DFT results

AuBa₄N [#63] / DFT (r2SCAN) / volume 42.1 Å³/atom
RhNaCs₂Cl₆ [#225] / r²SCAN+rVV10 / volume 26.5 Å³/atom
Na2SrNpBr8 [P2/m] / r²SCAN+U / volume 34.9 Å³/atom
Ca₆CoC₂N₇ [#18] / DFT (r2SCAN) / volume 14.7 Å³/atom
Co₁₇Sm₂H₃ [#166] / DFT (r2SCAN) / volume 11.1 Å³/atom
Ag₂RbFrPo₂ [#164] / r²SCAN+rVV10 / volume 38.0 Å³/atom
Al₂O₃ [#160] / DFT (r2SCAN) / volume 9.0 Å³/atom; vs expt.: Al2O3 (R-3c): volume 8.47 Å³/atom (300 K, diffraction)
Sn₃Au₈Ba₃ [#12] / DFT (r2SCAN) / volume 25.3 Å³/atom
Al₂SrBaSi₂ [#164] / DFT (r2SCAN) / volume 26.4 Å³/atom
PbZnTi2O6 [C2/c] / DFT (r2SCAN) / volume 14.7 Å³/atom
Na4TcN3 [Cc] / DFT (r2SCAN) / volume 16.2 Å³/atom
Sn₂Ag₂La [#139] / DFT (r2SCAN) / volume 24.7 Å³/atom
3R-CoAgO₂ / r²SCAN+U / volume 10.9 Å³/atom
PtPd₃Co₂ [#12] / DFT (r2SCAN) / volume 13.9 Å³/atom
Sn₃Fr₂Te₅ [#12] / r²SCAN+rVV10 / volume 42.0 Å³/atom
AlIr₂Mg₃Li₂ [#115] / DFT (r2SCAN) / volume 15.1 Å³/atom
InHg₂KF₈ [#2] / DFT (r2SCAN) / volume 15.0 Å³/atom
Mn₂LaGe₂ [#139] / DFT (r2SCAN) / volume 19.7 Å³/atom
CuFr₃Cl₅ [#140] / r²SCAN+rVV10 / volume 34.1 Å³/atom
Zn₅NiSc [#123] / DFT (r2SCAN) / volume 15.5 Å³/atom
Sn₂IrCa [#63] / DFT (r2SCAN) / volume 22.2 Å³/atom
DyYS2Br2 [Pmm2] / r²SCAN+rVV10 / volume 29.0 Å³/atom
Ce₃AsS₅Cl₂ [#9] / DFT (r2SCAN) / volume 24.6 Å³/atom
Ga₃Zr [#221] / DFT (r2SCAN) / volume 17.1 Å³/atom; vs expt.: Ga3Zr (I4/mmm): volume 17.21 Å³/atom (diffraction)
Y3NiRh [P21/m] / DFT (r2SCAN) / volume 23.0 Å³/atom
Y2Rh5Ga4 [Fmmm] / DFT (r2SCAN) / volume 17.8 Å³/atom
AmHP₄O₁₂ [#2] / DFT (r2SCAN) / volume 13.0 Å³/atom
GaIr₂Mg₄Si [#187] / DFT (r2SCAN) / volume 17.0 Å³/atom
SnZnLa₃ [#12] / DFT (r2SCAN) / volume 31.0 Å³/atom
SrCaGa4O8 [Imm2] / DFT (r2SCAN) / volume 13.9 Å³/atom
CuRbCl₂ [#166] / r²SCAN+rVV10 / volume 38.8 Å³/atom
Ag3Rh2NpS6 [C2/m] / DFT (r2SCAN) / volume 18.3 Å³/atom